Simulation summary

As measured, unstrained InP (sphalerite, F-43m) has a band gap of 1.35 eV (at Γ). According to DFT (PBEsol), zinc-blende InP (F-43m) (-1.2% biaxial strain in the (110) plane) has a calculated E_gap of 0.41 eV.
At the DFT (PBE) level, CdZnTe2 (P3m1, #156) (-2.4% biaxial strain in the (0001) plane) shows a calculated E_gap of 0.61 eV.
At the r2SCAN meta-GGA level, Zr2Ge2TeO (P4mm, #99) shows a calculated E_gap of 0.00 eV.
According to r2SCAN meta-GGA, TaWN2 (Cm, #8) (-0.8% biaxial strain in the (001) plane) has a calculated E_gap of 0.00 eV.
At the PW91 level, LuGaO3 (P63/mmc, #194) shows a calculated E_gap of 2.48 eV.
At the PBEsol0 level, InGaAlAs3 (P3m1, #156) shows a calculated E_gap of 1.25 eV.
According to RPBE, Cu3Mg2CdAs4 (P-42m, #111) has a calculated E_gap of 0.00 eV.
At the revPBE level, Hg2SSe (P-4m2, #115) (+0.5% biaxial strain in the (001) plane) shows a calculated E_gap of 0.00 eV.
Experimentally, K0.5Bi0.5TiO3 (alloy, P4mm) has an optical gap of 3.01 eV (ceramic, direct-gap Tauc plot, UV-visible Tauc plot). At the DFT (PBEsol) level, KBiTi2O6 (P4/mmm, #123) shows a calculated E_gap of 1.86 eV.
According to GFN1-xTB (tight binding), W3TaS4Se4 (P3m1) has a calculated E_gap of 0.00 eV.
According to r2SCAN meta-GGA, AlGa3N2AsP (Cm) has a calculated E_gap of 0.26 eV.
At the MS2 level, W2MoSi6 (C222) shows a calculated E_gap of 0.00 eV.
When LaScO3 (Pnma) is measured, the band gap is 6.0 eV (onset of optical conductivity). At the SCAN level, LaScO3 (P3m1, #156) shows a calculated E_gap of 4.01 eV.
According to optB86b-vdW, RuCo3Ge2Si2 (Cm, #8) (-3% biaxial strain in the (001) plane) has a calculated E_gap of 0.00 eV.
According to DFT (PBE), Mn2Co2N (Cmmm, #65) (+3% shear strain between [010] and [100]) has a calculated E_gap of 0.00 eV.
At the PBE0@PBE level, cubic CaZrO3 (Pm-3m) (on the lattice of SrZrO3) shows a calculated E_gap of 5.89 eV.
At the DFT (PBEsol) level, TiNiSi (P-62m, #189) (on the lattice of TiNiGa) shows a calculated E_gap of 0.00 eV.
At the HSE06@PBE level, Zn5SeTe4 (Imm2) shows a calculated E_gap of 1.88 eV.
According to TASK, LuScO2Br2 (P4mm, #99) (-3.6% biaxial strain in the (001) plane) has a calculated E_gap of 4.79 eV.
In experiments on unstrained Sn3N4 (Fd-3m), the band gap is 1.6 eV (powder, soft X-ray absorption and emission spectroscopy). At the revPBE level, β-Sn3N4 (-1% biaxial strain in the (0001) plane) shows a calculated E_gap of 0.28 eV.
According to HSE06@PBE, Cd2Zn2S3Se (Pm) has a calculated E_gap of 1.76 eV.
According to PBE0@PBE, YAgSTe (Pmm2) (-1% biaxial strain in the (001) plane) has a calculated E_gap of 1.62 eV.
When SiO2 (amorphous, fused silica) is measured, the band gap is 9.0 eV (298 K). At the HSEsol level, SiO2 (I-4, #82) shows a calculated E_gap of 7.46 eV.
According to HSE06 hybrid DFT, H12CuSnN2O6 (P-1) (+3% biaxial strain in the (100) plane, other dimensions held) has a calculated E_gap of 4.04 eV.
According to DFT (PBE), Li6ZnO4 (P42/nmc, #137) (+1% biaxial strain in the (001) plane) has a calculated E_gap of 3.51 eV.
At the PBE0 level, Sc4InAlN6 (C2/m, #12) (+1% uniaxial strain along [001]) shows a calculated E_gap of 2.72 eV.
At the rSCAN level, RuNiGe2 (P21/m) (+2.4% biaxial strain in the (001) plane) shows a calculated E_gap of 0.00 eV.
At the DFT-LDA level, TiSi3O8 (C2/m, #12) (on the lattice of GeSi3O8) shows a calculated E_gap of 1.66 eV.
At the WC level, an atomically thin sheet of Hf4S3Te3Se2 (+1% biaxial strain in its plane) shows a calculated E_gap of 0.00 eV.
According to DFT (PBE), LaYTaNbO8 (P2, #3) (+1.5% biaxial strain in the (001) plane) has a calculated E_gap of 3.56 eV.
As measured, Ba2BiTaO6 (R-3) has a band gap of 3.2 eV (film, 40 nm, optical absorption). At the HSE03 level, rhombohedral double perovskite Ba2BiTaO6 shows a calculated E_gap of 3.37 eV.
According to optB88-vdW, Ba3Ru2O7 (I4/mmm, #139) (on the lattice of Sr3Ru2O7) has a calculated E_gap of 0.00 eV.